First-principles data

## tetragonal ZnLaSn [P4/nmm]
r2SCAN meta-GGA results
resistivity times mean free path, ρλ (along c): 26.23 10⁻¹⁶ Ω m²

## tetragonal TaAg3Zn2 [P4/mmm]
vdW-DF-C09 results
density of states within about 0.2 eV of the Fermi level: 0.405 states/eV per atom

## monoclinic Sr2Hf3O8 [C2/m], P = 1.5 GPa
HSE06 hybrid DFT results
calculated band gap: 5.96 eV

## orthorhombic ordered NaBr0.5Cl0.5 [Cmmm]
MS1 results
remark: doubtful: the cell and its end members may not have kept one structure
energy of mixing from NaBr and NaCl in the P42/mnm structure: 2.647 meV/atom

## GaAlNP [P3m1]
MACE-MPA-0+D3(BJ) (machine-learned potential) results
volume: 15.3 Å³/atom

## tetragonal WRh3 [I4/mmm], P = 5 GPa
PBEsol+DMFT results
calculated band gap: 0.00 eV

## monoclinic PtPdSn [C2/m]
PET-OMat-S (machine-learned potential) results
lowest optical phonon at the zone centre (negative if imaginary): 48.64 cm⁻¹

## monoclinic NbSeS4 [C2/c]
HSE06+D3(BJ) results
formation energy: -0.47 eV/atom

## tetragonal Sn2CSi5 [P-42m]
r2SCAN meta-GGA results
remark: without LO-TO splitting
highest zone-center phonon: 540 cm-1

## hexagonal SrAgAs [P-6m2]
HSE06 hybrid DFT results
density of states within about 0.4 eV of the Fermi level: 0.089 states/eV per atom
highest zone-centre vibration of the computed cell: 206.3 cm⁻¹

## monoclinic Zn4S2SeTe [Pm], +0.8% axial strain in the [100] direction
r2SCAN meta-GGA results
calculated smallest direct gap: 1.416 eV

## RhCuAl2 [Fm-3m]
PET-OMat-S (machine-learned potential) results
shear modulus (Hill average): 51.04 GPa
Young's modulus (Hill average): 137.7 GPa
elastic constant C11: 178.9 GPa
elastic constant C12: 138.1 GPa
elastic constant C44: 92.54 GPa
Poisson's ratio (Hill average): 0.349

## ScNiC2 [Amm2], on the lattice of LaNiC2
vdW-DF-C09 results
density of states within about 0.2 eV of the Fermi level: 0.405 states/eV per atom
mean Fermi velocity: 3.067 10⁵ m/s

## In2Al2NSb3 [Amm2]
DFT (PBEsol) results
volume: 27.4 Å³/atom

## tetragonal LuScAs2O8 [I-4m2], strained +1.5% in shear between [001] and [100]
TASK results
calculated band gap: 5.53 eV

## orthorhombic ordered PtSi0.25Ge0.75 [Pmm2]
SOGGA results
density of states within about 0.2 eV of the Fermi level: 0.842 states/eV per atom

## chalcopyrite silver gallium diselenide [I-42d], P = 1.5 GPa
WC results
volume: 23.9 Å³/atom
expt.: AgGaSe2 (I-42d) at ambient pressure: volume = 24.26 Å³/atom (diffraction)

## monoclinic Cd2Zn2Se3Te [Pm], strained +4.5% in shear between [001] and [010]
r2SCAN meta-GGA results
lowest optical phonon at the zone centre (negative if imaginary): 34.77 cm⁻¹

## monoclinic ZrSc2Fe3Pt6 [C2/m]
HSE06 hybrid DFT results
calculated band gap: 0.00 eV

## orthorhombic TiNiGe [Pnma], uniaxial ε_[010] = +2%, ε⊥ = 0
r2SCAN meta-GGA results
remark: without LO-TO splitting
highest zone-center phonon: 299 cm-1

## tetragonal Mg2CdZnTe4 [P-4m2], biaxial ε∥ = +3%, (110) plane
DFT (PBEsol) results
remark: doubtful
mean electronic relative permittivity: 7.258
long-wavelength refractive index (mean over directions): 2.694

## beta-gallia [C2/m]
HSEsol results
calculated band gap: 4.08 eV
expt.: band gap = 4.9 eV (bulk)

## tetragonal manganese monosulfide [I-4m2]
r2SCAN meta-GGA results
magnetic moment: 0.00 μB/atom

## Sc2RuP [Amm2]
DFT (PBEsol) results
density of states within about 0.2 eV of the Fermi level: 0.621 states/eV per atom
mean Fermi velocity: 3.099 10⁵ m/s
shear modulus (Hill average): 45.99 GPa
Young's modulus (Hill average): 122.5 GPa
Drude plasma energy (mean over directions): 3.246 eV
resistivity times mean free path, ρλ (mean over directions): 17.07 10⁻¹⁶ Ω m²

## tetragonal Re2CoZn [P4mm]
r2SCAN meta-GGA results
volume: 13.6 Å³/atom

## monoclinic Cu2InScO4 [C2/m]
PET-OMAD-S (machine-learned potential) results
remark: without LO-TO splitting
highest zone-center phonon: 671 cm-1

## Ti2HfNi [P4/mmm]
HSE06 hybrid DFT results
remark: without LO-TO splitting
highest zone-center phonon: 261 cm-1

## rhombohedral Ga7P3N2Sb2 [R3m]
PET-OMat-S (machine-learned potential) results
volume: 20.3 Å³/atom

## rhombohedral In3GaPSb3 [R3m], P = 0.5 GPa
r2SCAN meta-GGA results
remark: without LO-TO splitting
highest zone-center phonon: 305 cm-1

## cubic AgSn2 [Fm-3m], ε_biax = +1.6% in the (111) plane, all other strains zero
MS-B86bl results
remark: doubtful
density of states within about 0.2 eV of the Fermi level: 0.525 states/eV per atom
mean Fermi velocity: 10.33 10⁵ m/s

## Hf2Si [I4/mcm], -1% uniaxial strain along [110]
r²SCAN+SOC results
volume: 18.4 Å³/atom

## hexagonal NbSnS2Se2 [P-6m2]
BEEF-vdW results
volume: 23.5 Å³/atom